Computed values

Task: estimate the r2SCAN result for tetragonal MgNaAgSnS<sub>4</sub> (space group I-4).
Answer: volume 25 Å^3/atom

Q: What does PBEsol give for monoclinic CdHgSe<sub>2</sub> (space group Cm) (biaxially strained by -1.5% in the (001) plane)?
A: The volume is 28 Å^3/atom.

Q: What does LDA give for trigonal SnGe<sub>3</sub>C<sub>2</sub> (space group P3m1) (pressurized to 5 GPa)?
A: The volume is 15 Å^3/atom.

Task: estimate the HSEsol+SOC result for cubic Rh<sub>2</sub>CuGe (space group Fm-3m).
Answer: volume 13 Å^3/atom

Q: What does LDA give for trigonal ReMoS<sub>3</sub>Te (space group P3m1) (pressurized to 1.5 GPa)?
A: The volume is 18 Å^3/atom.

Task: estimate the LDA result for CuAu-type copper indium diselenide.
Answer: volume 23 Å^3/atom
When CuInSe2 (I-42d) is measured, the volume is 24.29 Å³/atom (diffraction).

Task: estimate the GFN1-xTB (tight binding) result for orthorhombic GaAl<sub>3</sub>P<sub>3</sub>As (space group Amm2).
Answer: volume 22 Å^3/atom

Q: What does PET-OMAD-S (machine-learned potential) give for orthorhombic Ba<sub>2</sub>La<sub>2</sub>AsP (space group Imma)?
A: The volume is 31 Å^3/atom.

Q: What does mBEEF give for hexagonal barium nickelate (space group P6<sub>3</sub>mc)?
A: The volume is 14 Å^3/atom.
As measured, it has a volume of 13.20 Å³/atom (diffraction).

Task: estimate the PET-OMAD-S (machine-learned potential) result for half-Heusler titanium cobalt antimonide (space group F-43m) (uniaxial strain ∥ [110]: -3%).
Answer: volume 16 Å^3/atom

Task: estimate the r2SCAN result for monoclinic Ca<sub>4</sub>MnFeN<sub>4</sub> (space group Cm) (remark: not the ground state; doubtful).
Answer: volume 16 Å^3/atom

Q: What does HSE06 give for triclinic Ba<sub>2</sub>Y<sub>2</sub>Zn<sub>3</sub>Ag<sub>5</sub> (space group P1)?
A: The volume is 25 Å^3/atom.